First-principles data

compound	symmetry	system	observed	functional	remark	result
cobalt nickel germanide (Co2NiGe6)	No. 164	-	-	LDA	-	density of states within about 0.2 eV of the Fermi level 0.319 states/eV per atom
GeTaCSn	No. 156	at p = 3 GPa	-	SCAN	-	density of states within about 0.2 eV of the Fermi level 0.602 states/eV per atom
lithium zinc antimonide (LiZnSb)	No. 129	+1.5% biaxial (100) strain at constant perpendicular cell length	-	PBE	doubtful	density of states within about 0.2 eV of the Fermi level 0.079 states/eV per atom; mean in-plane stress, positive in tension 1.116 GPa
CoNi3Si4	Pm	+1.5% biaxial strain in the (010) plane	-	optB88-vdW	-	density of states within about 0.2 eV of the Fermi level 0.271 states/eV per atom
MoAg	Cmmm	-	-	PBEsol	-	density of states within about 0.2 eV of the Fermi level 0.691 states/eV per atom; mean Fermi velocity 5.630 10⁵ m/s
Heusler AlMn2V	No. 225	-	ordered moment = 1.5 μB (for Mn, give or take 0.3, by neutron diffraction)	r²SCAN	doubtful	density of states within about 0.2 eV of the Fermi level 0.601 states/eV per atom; mean Fermi velocity 2.426 10⁵ m/s; spin polarisation near the Fermi level -91.86 %; largest spin moment on one atom 1.749 μB
Zr2CN	No. 123	+3% biaxial (100) strain at constant perpendicular cell length	-	PBEsol+SOC	-	density of states within about 0.2 eV of the Fermi level 0.269 states/eV per atom; mean Fermi velocity 7.736 10⁵ m/s
RuPt2	P-3m1	-	-	AM05	-	density of states within about 0.2 eV of the Fermi level 1.336 states/eV per atom; mean Fermi velocity 4.056 10⁵ m/s
calcium copper phosphide (CaCuP)	No. 194	uniaxially strained by -3% along [0001]	-	LDA	-	density of states within about 0.2 eV of the Fermi level 0.126 states/eV per atom
Lu2PN	P4/mmm	-	-	WC	-	density of states within about 0.2 eV of the Fermi level 0.075 states/eV per atom
CuSc2GeN4	No. 187	using the Sc2CuSiN4 cell parameters	-	LDA	-	density of states within about 0.2 eV of the Fermi level 0.424 states/eV per atom
Al2B2N3As	No. 160	at p = 1 GPa	-	PBE+D3(BJ)	-	density of states within about 0.2 eV of the Fermi level 0.097 states/eV per atom
TiNi2Al	Fm-3m	-	-	r²SCAN	-	density of states within about 0.2 eV of the Fermi level 0.802 states/eV per atom; mean Fermi velocity 3.124 10⁵ m/s
NbNiAl2 intermetallic	No. 119	-	-	r²SCAN	-	density of states within about 0.2 eV of the Fermi level 0.821 states/eV per atom; mean Fermi velocity 3.164 10⁵ m/s
Y2Ag5Al	R-3m	-	-	PBE	-	density of states within about 0.2 eV of the Fermi level 0.579 states/eV per atom
Al2Hf4CN	No. 164	under biaxial strain of -1.6% in the (0001) plane	-	PBE	-	density of states within about 0.2 eV of the Fermi level 0.347 states/eV per atom; energy relative to the unstrained cell 7.273 meV/atom; mean in-plane stress, positive in tension -4.624 GPa
ZnGeN2	P-6m2	on the lattice of ZnSiN2	-	rVV10	-	density of states within about 0.2 eV of the Fermi level 0.364 states/eV per atom; mean Fermi velocity 3.566 10⁵ m/s
PtNi2 intermetallic	No. 164	-	-	PBE	-	density of states within about 0.2 eV of the Fermi level 1.667 states/eV per atom; mean Fermi velocity 2.732 10⁵ m/s; spin polarisation near the Fermi level -76.16 %; largest spin moment on one atom 0.759 μB
zirconium tungsten germanide (ZrWGe)	No. 156	-	-	PBE	-	density of states within about 0.2 eV of the Fermi level 0.536 states/eV per atom; mean Fermi velocity 3.590 10⁵ m/s; shear modulus (Hill average) 34.36 GPa; Young's modulus (Hill average) 95.40 GPa; elastic constant C11 184.3 GPa; elastic constant C12 99.73 GPa
AgInF2Cl2	No. 99	-	-	r²SCAN	-	density of states within about 0.2 eV of the Fermi level 0.180 states/eV per atom
SnZnPAs	No. 160	-	-	SCAN	-	density of states within about 0.2 eV of the Fermi level 0.081 states/eV per atom
LaMnSbO	P4/nmm	-	ordered moment = 3.45 μB (for Mn, 1.5 K, neutron powder diffraction)	r²SCAN	not the ground state	density of states within about 0.2 eV of the Fermi level 0.389 states/eV per atom; spin polarisation near the Fermi level -44.56 %; largest spin moment on one atom 4.021 μB
Cu3PAs	No. 187	-	-	PW91	-	density of states within about 0.2 eV of the Fermi level 0.749 states/eV per atom
Ir3Te5Se	No. 8	-	-	LAK	-	density of states within about 0.2 eV of the Fermi level 0.186 states/eV per atom
strontium hafnium telluride (SrHfTe6)	-	ultrathin sheet, +4% equibiaxial in-plane strain	-	r²SCAN	-	density of states within about 0.2 eV of the Fermi level 0.461 states/eV per atom
K4ZnCSe	R3m	-2% biaxial strain in the (0001) plane	-	PBE	doubtful	density of states within about 0.2 eV of the Fermi level 0.075 states/eV per atom
L12 GaPt3	-	-	-	PBEsol	-	density of states within about 0.2 eV of the Fermi level 0.625 states/eV per atom; mean Fermi velocity 3.541 10⁵ m/s
ordered Hf0.5Zr0.5Ni3	No. 187	under biaxial strain of -1.5% in the (10-10) plane	-	MS2	-	density of states within about 0.2 eV of the Fermi level 0.225 states/eV per atom; energy relative to the unstrained cell 5.958 meV/atom; mean in-plane stress, positive in tension -5.751 GPa
zirconium nitride (ZrN)	No. 194	-	-	LAK	-	density of states within about 0.2 eV of the Fermi level 0.299 states/eV per atom; mean Fermi velocity 6.271 10⁵ m/s
HfVO4	Cmmm	-1.5% uniaxial strain along [001]	-	PBE	-	density of states within about 0.2 eV of the Fermi level 0.568 states/eV per atom; spin polarisation near the Fermi level 100 %; largest spin moment on one atom 1.030 μB; energy relative to the unstrained cell 2.586 meV/atom; uniaxial stress, positive in tension -4.332 GPa
YZrPt4 intermetallic	No. 216	at p = 5 GPa	-	PBEsol	-	density of states within about 0.2 eV of the Fermi level 0.593 states/eV per atom
tungsten phosphide (WP)	No. 187	-	-	PBE	-	density of states within about 0.2 eV of the Fermi level 0.400 states/eV per atom; mean Fermi velocity 6.565 10⁵ m/s; shear modulus (Hill average) 142.3 GPa; Young's modulus (Hill average) 356.7 GPa; elastic constant C11 369.4 GPa; elastic constant C12 134.6 GPa